When a neutral H interstitial in willemite-II Si3N4 (28-atom cell, N-rich) is calculated with PBE (remark: doubtful: it includes the strain energy of another functional's geometry), the formation energy is 3.43 eV.
We ran PBE on the (110) surface of half-Heusler TaFeSb [F-43m] (6.3 Å film) (remark: doubtful) and found that its work function is 4.19 eV.
We ran LDA on a C-for-N substitution in delta′-Ti2N (1 in 10) (remark: doubtful: it includes the strain energy of another functional's geometry) and found that its substitution energy is 2.93 eV.
When L10 MnGa (110) [P4/mmm, tetragonal] (3.8 Å film) is calculated with PBE, the mean distance to the nearest neighbour is 2.648 Å, the distance between the film's outermost nuclei is 2.131 Å and the shortest distance between two atoms is 2.648 Å.
When a film, in (001) orientation, of CoSi (about 9 Å thick, with Pd for the outermost Co) is calculated with PBE, the calculated band gap is 0.00 eV.
We ran optB88-vdW on a S-for-O substitution in tetragonal AgO [P4_2/mmc, tetragonal] (1 in 16) and found that its density of states within about 0.4 eV of the Fermi level is 0.484 states/eV per atom.
We ran PBE on a neutral N vacancy (next to 6 In) in ScIn3N4 [Pm-3m] (32-atom cell, from the pure elements) (remark: doubtful: it includes the strain energy of another functional's geometry) and found that its formation energy is 1.52 eV.
When rhombohedral Si2CGe (11-20) [R3m, rhombohedral] (10.0 Å film) is calculated with vdW-DF-cx, the work function is 4.56 eV.
We ran PBEsol on tetragonal LaCuCoGe2 (100) [I-4m2, tetragonal] (8.3 Å film) and found that its surface energy is 1.39 J/m2.
When Ni (Fm-3m) is measured, the mean surface energy is 1.81 J/m² (solid-vapor, at the melting point). We ran r2SCAN+rVV10 on hcp Ni (10-10) [P6_3/mmc, hexagonal] (4.2 Å film) (remark: doubtful: it includes the strain energy of another functional's geometry) and found that its surface energy is 2.47 J/m2.
We ran r2SCAN+SOC on orthorhombic NbMoN2 [Pmm2, orthorhombic] and found that its density of states within about 0.4 eV of the Fermi level is 0.383 states/eV per atom.
We ran HSE06 on an As-for-S substitution (next to 3 Zr) in trigonal HfZrS2Se2 [P3m1, trigonal] (1 in 8) (remark: doubtful) and found that its net spin moment of the cell is 0.000 μB and its largest spin moment on one atom is 0.000 μB.
In experiments on bulk SiO2 (P42/mnm), the optical gap is 8.75 eV (single crystal, 290 K, optical absorption threshold). We ran HSE06@PBE on the (100) surface of stishovite (SiO2) [P42/mnm] (8.5 Å film) and found that its calculated band gap is 6.54 eV.
When a neutral Ni antisite on the Sc site in half-Heusler ScNiSb (24-atom cell) is calculated with PBEsol (remark: doubtful: the moment doesn't fit the electron count, so bands are partly filled on this k-mesh), the net spin moment of the cell is 0.706 μB and the largest spin moment on one atom is 0.440 μB.
We ran LDA on B1 InN (110) (11.5 Å film) and found that its work function is 4.76 eV.
When a nanosheet of monoclinic WMoS2Se2 [Pm, monoclinic] (2 layers) is calculated with r2SCAN+D3(BJ), the cleavage energy is 0.50 J/m2.
We ran PBE on orthorhombic In3GaP2As2 [Fmm2, orthorhombic] and found that its mean distance from Ga to its 4 nearest neighbours is 2.455 Å.
We ran AM05 on wurtzite AlP (10-10) [P6_3mc, hexagonal] (6.7 Å film) (remark: doubtful: it includes the strain energy of another functional's geometry) and found that its surface energy is 0.84 J/m2.
We ran r2SCAN on a neutral N vacancy (site 1 of 2) in triclinic In4N2PSb [P1, triclinic] (32-atom cell) and found that its density of states within about 0.4 eV of the Fermi level is 0.148 states/eV per atom.
When a nanosheet of monoclinic HfSnS4 [C2/m, monoclinic] (2 layers) is calculated with rSCAN, the electron affinity is 6.30 eV.
When orthorhombic ordered Mg0.75Zn0.25Se [Cmmm, orthorhombic] is calculated with r2SCAN, the volume is 20.0 Å³/atom.
In the lab, TeO2 (P41212) shows a formation enthalpy of -77.69 kcal/mol (298 K). We ran SevenNet-0+D3(BJ) (machine-learned potential) on γ-TeO2 and found that its formation energy is -1.12 eV/atom.
When tetragonal NaPb (110) [P4/mmm, tetragonal] (11.9 Å film) is calculated with PBEsol, the surface energy is 0.35 J/m2.
We ran RPBE on orthorhombic Na2CuO2 (010) [Immm, orthorhombic] (6.8 Å film) (remark: doubtful) and found that its work function is 2.49 eV.
When L12 Ni3Fe (111) (6.1 Å film) is calculated with revPBE, the density of states within about 0.2 eV of the Fermi level is 0.922 states/eV per atom, the spin polarisation near the Fermi level is -67.56 % and the largest spin moment on one atom is 3.018 μB.
When Mo0.5W0.5S2 (alloy, P63/mmc) is measured, the band gap is 1.4 eV (photoluminescence at ambient conditions). When monoclinic ordered Mo0.5W0.5S2 [C2/m, monoclinic] is calculated with r2SCAN, the calculated band gap is 0.92 eV.
Experimentally, GaTe (C2/m) has an ionisation energy of 4.95 eV. When a nanosheet of epsilon-GaTe (3 layers) is calculated with PBEsol+D3, the ionization potential is 4.63 eV.
When a neutral Ga vacancy (site 3 of 4) in triclinic InGa4AlP6 [P1, triclinic] (24-atom cell, from the pure elements) is calculated with PW91 (remark: doubtful: it includes the strain energy of another functional's geometry), the formation energy is 3.93 eV.
When monoclinic Al6As4SbP (010) [Cm, monoclinic] (12.3 Å film) is calculated with HSE06@PBE, the calculated band gap is 1.52 eV.
When Al2AsBi [P3m1] is calculated with PBE, the volume is 28.1 Å³/atom.
We ran SCAN on monoclinic BaHgPb [C2/m, monoclinic] and found that its density of states within about 0.4 eV of the Fermi level is 0.244 states/eV per atom.
Experimentally, Ag2SeO4 (Fddd) has a volume of 14.60 Å³/atom (diffraction). When orthorhombic Ag2SeO4 [Fddd, orthorhombic] is calculated with r2SCAN, the volume is 14.7 Å³/atom.